Simulation summary

[BLYP] B3Cd4GdO10 in Cm: calculated minimum direct band gap = 2.02 eV
[HSE06] PGO (Pb5Ge3O11) in P3: calculated minimum direct band gap = 3.73 eV [experiment: band gap = 3.2 eV (single crystal, approximate)]
[G0W0 from PBE] InNaSe2 in R-3m, on the r2SCAN structure: calculated minimum direct band gap = 2.18 eV
[r2SCAN0] alpha-beryllium dihydride in Ibam: calculated minimum direct band gap = 7.79 eV
[DD-RSH-CAM] HoCoO3 in Pnma, on the r2SCAN+U structure (remark: 4f levels left out): calculated minimum direct band gap = 4.64 eV
[HSEsol] Ca3Cr2O12Si3 garnet: calculated minimum direct band gap = 5.34 eV
[HSE06] chalcopyrite CdSiAs2 in I-42d: calculated minimum direct band gap = 1.47 eV [experiment: band gap = 1.6 eV]
[r2SCANh] rock-salt strontium monosulfide, on the r2SCAN+rVV10 structure: calculated minimum direct band gap = 3.99 eV [experiment: smallest direct gap = 4.83 eV (NaCl structure, 2 K, at X)]
[BEEF-vdW] potassium fluoride (KF) in Fm-3m: calculated minimum direct band gap = 5.98 eV [experiment: band gap = 10.9 eV (rocksalt, 80 K, direct, Γ15(3/2)-Γ1 interband threshold, optical absorption)]
[optB86b-vdW] calcite-type nickelous carbonate: calculated minimum direct band gap = 1.60 eV
[CAM-B3LYP] rock-salt NaBr in Fm-3m, on the r2SCAN+rVV10 structure: calculated minimum direct band gap = 8.31 eV [experiment: band gap = 7.5 eV (NaCl structure)]
[revPBE+D3] geikielite (magnesium titanium trioxide): calculated minimum direct band gap = 3.67 eV [experiment: band gap = 3.7 eV (geikielite)]
[RPBE] Gd2O3 in Ia-3: calculated minimum direct band gap = 3.24 eV [experiment: Gd2O3 (C2/m): optical gap = 5.1 eV (roughly, at an unstated temperature, by electron energy-loss spectroscopy, on a thinned polycrystal)]
[PBEsol] sphalerite (zinc monosulfide): calculated minimum direct band gap = 2.08 eV [experiment: band gap = 3.8 eV (cubic, single crystal)]
[r2SCANh] barium disilicate (BaSi2O5) in Pnma: calculated minimum direct band gap = 6.55 eV
[G0W0 from r2SCAN] orthorhombic LaGaO3 in Pnma, on the r2SCAN structure: calculated minimum direct band gap = 5.97 eV [experiment: band gap = 4.4 eV]
[HSEsol] tungsten(VI) chloride (WCl6) in R-3: calculated minimum direct band gap = 2.83 eV
[BLYP] caesium triborate (CsB3O5) in P212121: calculated minimum direct band gap = 5.14 eV [experiment: optical gap = 7.42 eV (absorption edge)]
[HSE06+D3] rock-salt VN in Fm-3m: calculated minimum direct band gap = 1.44 eV
[rVV10] AgRb2S4V in Fddd: calculated minimum direct band gap = 1.41 eV
[DD-r2SCANH with spin-orbit coupling] wurtzite zinc monoxide in P63mc, on the r2SCAN structure: calculated minimum direct band gap = 3.32 eV [experiment: band gap = 3.3 eV (hexagonal)]
[LC-ωPBE] diamond cubic Si in Fd-3m, on the r2SCAN structure: calculated minimum direct band gap = 7.75 eV [experiment: smallest direct gap = 3.4 eV (diamond, approximate)]
[HSE06 with spin-orbit coupling] lanthanum oxide bromide (LaOBr) in P4/nmm, on the r2SCAN structure: calculated minimum direct band gap = 5.13 eV [experiment: optical gap = 5.35 eV (powder, diffuse reflectance edge)]
[HSE06+D3] S3SnZr in Pnma: calculated minimum direct band gap = 1.28 eV [experiment: band gap = 1.21 eV (powder, optical measurement)]